Calculations on monoclinic C<sub>4</sub>H<sub>13</sub>Cl<sub>2</sub>N<sub>5</sub>O<sub>2</sub> [C2/c, monoclinic] with r²SCAN+rVV10 yield a volume of 9.6 Å³ per atom. In the lab, C4H13Cl2N5O2 (C2/c) shows a volume of 10.19 Å³/atom (298 K, diffraction).

With r²SCAN, we obtain for orthorhombic Y<sub>3</sub>Pt<sub>5</sub> [Cmcm, orthorhombic] a volume of 19.7 Å³ per atom.

Calculations on CoTi5Se10 [P-1] with r²SCAN yield a volume of 20.8 Å³ per atom.

With r²SCAN+rVV10, we obtain for orthorhombic Ca<sub>3</sub>BrCl<sub>5</sub> [Cmmm, orthorhombic] a volume of 28.8 Å³ per atom.

Calculations on tetragonal LaNi<sub>4</sub>Pd<sub>8</sub> [I4/mmm, tetragonal] with r²SCAN yield a volume of 15.0 Å³ per atom.

Calculations on cubic Cs<sub>2</sub>AgLuCl<sub>6</sub> [Fm-3m, cubic] with r²SCAN+rVV10 yield a volume of 29.2 Å³ per atom.

With r²SCAN+rVV10, we obtain for monoclinic CsRb<sub>2</sub>InCl<sub>6</sub> [P2<sub>1</sub>/c, monoclinic] a volume of 33.1 Å³ per atom.

Calculations on CuPtCrO6 [C2/c] with r²SCAN+U yield a volume of 10.2 Å³ per atom.

Calculations on trigonal KNaIrF<sub>6</sub> [P312, trigonal] with r²SCAN yield a volume of 17.0 Å³ per atom.

With r²SCAN+U, we obtain for Sr3CoNbO7 [P1] a volume of 13.6 Å³ per atom.

Calculations on hexagonal SrAuBi [P6<sub>3</sub>mc, hexagonal] with r²SCAN+rVV10 yield a volume of 29.1 Å³ per atom. As measured, SrAuBi (P63/mmc) has a volume of 28.80 Å³/atom (diffraction).

Calculations on orthorhombic Au<sub>4</sub>Sn<sub>3</sub>Bi [Cmmm, orthorhombic] with r²SCAN yield a volume of 23.6 Å³ per atom.

Calculations on orthorhombic NbRh<sub>6</sub>Ga<sub>5</sub> [Immm, orthorhombic] with r²SCAN yield a volume of 14.0 Å³ per atom.

Calculations on orthorhombic Mg<sub>5</sub>Sn<sub>2</sub>Si<sub>2</sub> [Cmce, orthorhombic] with r²SCAN yield a volume of 21.2 Å³ per atom.

With r²SCAN+U+rVV10, we obtain for HgTiVI6 [P312] a volume of 39.4 Å³ per atom.

Calculations on monoclinic Y<sub>2</sub>ZnGe<sub>2</sub> [C2/m, monoclinic] with r²SCAN yield a volume of 21.0 Å³ per atom.

With r²SCAN+rVV10, we obtain for triclinic C<sub>28</sub>H<sub>28</sub>Br<sub>2</sub>Cd<sub>2</sub>N<sub>4</sub>O<sub>10</sub> [P-1, triclinic] a volume of 10.7 Å³ per atom.

Calculations on hexagonal NiPt<sub>5</sub> [P-62m, hexagonal] with r²SCAN yield a volume of 14.8 Å³ per atom.

Calculations on SrNi2GeN [Cmcm] with r²SCAN yield a volume of 14.7 Å³ per atom.

Calculations on hexagonal Hf<sub>6</sub>RuIn<sub>2</sub> [P-62m, hexagonal] with r²SCAN yield a volume of 21.2 Å³ per atom.

With r²SCAN+rVV10, we obtain for FeTc2O8 [C2/m] a volume of 14.2 Å³ per atom.

With r²SCAN, we obtain for tetragonal Ba<sub>2</sub>Au<sub>5</sub>Si<sub>2</sub> [P4/mmm, tetragonal] a volume of 26.5 Å³ per atom.

With r²SCAN, we obtain for orthorhombic Dy<sub>4</sub>O<sub>4</sub>Se<sub>3</sub> [Amm2, orthorhombic] a volume of 17.9 Å³ per atom.

With r²SCAN+rVV10, we obtain for monoclinic Cs<sub>2</sub>GeSe<sub>2</sub>S [C2/m, monoclinic] a volume of 36.0 Å³ per atom.